Simulation summary

Formula & Symmetry & Case & Theory & Remark & Result & measured \\
\hline
Al5P3As2 & I-4m2 & - & GFN1-xTB (tight binding) & without LO-TO splitting & top zone-centre optical mode 420 1/cm & - \\
BaTaAsO$_{2}$ & P4/mmm & - & r²SCAN & - & average DOS within approximately ±0.2 eV of the Fermi level 0.169 states/eV per atom & - \\
Co$_{6}$PdGaN$_{2}$ & P4/mmm & +4.5% shear deformation between [110] and [001] & MACE-MPA-0 (machine-learned potential) & - & energy difference ΔE with respect to the unstrained lattice 4.111 meV atom⁻¹; σ$_{shear}$ 2.841 GPa & - \\
Pb$_{2}$Hg$_{3}$S$_{4}$Se & Imm2 & - & GGA-PBE & - & cell volume per atom 32 Å³/atom & - \\
Li$_{8}$HfO$_{6}$ & R$\bar{3}$ & - & GGA-PBEsol & doubtful & electron effective mass m* 1.49 m_e & - \\
CdMgTe2 & P3m1 & - & PBE+D3 & - & computed minimum vertical band gap 1.244 eV & - \\
ScIn$_{2}$GaO$_{6}$ & R3 & (0001) plane strained biaxially by -1% & DFT-LDA & - & direction-averaged hole mass m$_{h}$ (harmonic mean) 3.031 m_e; energy difference ΔE with respect to the unstrained lattice 2.570 meV atom⁻¹; mean in-plane normal stress in the tension-positive convention -3.671 GPa & - \\
sodium yttrium bromide & Fm$\bar{3}$m & - & GGA-PBEsol & - & formation enthalpy -1.7 eV/atom & - \\
C40 CrSi2 & P6222 & at 3 GPa & GGA-PBEsol & - & cell volume per atom 11 Å³/atom & CrSi2 (P6422) at ambient pressure: volume = 12.02 Å³/atom (diffraction) \\
Fe$_{2}$Co$_{3}$Ni$_{3}$ & P$\bar{4}$m2 & - & PET-OMat-S (machine-learned potential) & - & C$_{44}$ 138.1 GPa; Poisson's ratio (Voigt–Reuss–Hill average) 0.287; polycrystalline P-wave velocity 5.763 km/s; transverse sound velocity v$_{t}$ of the polycrystalline aggregate 3.151 km/s; Debye temperature from elastic constants 470.4 K & - \\
tantalum phosphide & P$\bar{6}$m2 & - & GGA-PBE & - & formation enthalpy -1.0 eV/atom & - \\
CsPbICl$_{2}$ & P4/mmm & - & r²SCAN & - & computed minimum vertical band gap 1.896 eV & - \\
NaGa$_{4}$ & I4/mmm & - & GGA-PBEsol & doubtful & length of lattice vector c 11.22 Å; nearest-neighbor distance averaged over all atoms 2.688 Å; d$_{min}$(Ga–first shell) 2.483 Å & a = 4.226, c = 11.263 Å \\
ordered Si$_{0.5}$Ge$_{0.5}$ & Pmma & under 6 GPa pressure & GGA-PBEsol & - & wavenumber of the lowest-lying optical phonon at the Brillouin zone centre (negative if imaginary) 76.86 1/cm & - \\
TiTa$_{2}$Nb$_{2}$Ru$_{5}$ & P4/mmm & under biaxial strain of +3% in the (001) plane, other dimensions fixed & DFT-LDA & - & average DOS within approximately ±0.2 eV of the Fermi level 1.039 states/eV per atom & - \\
Sn2PtSe6 & P-3m1 & at 1.5 GPa & rev-vdW-DF2 & - & cell volume per atom 24 Å³/atom & - \\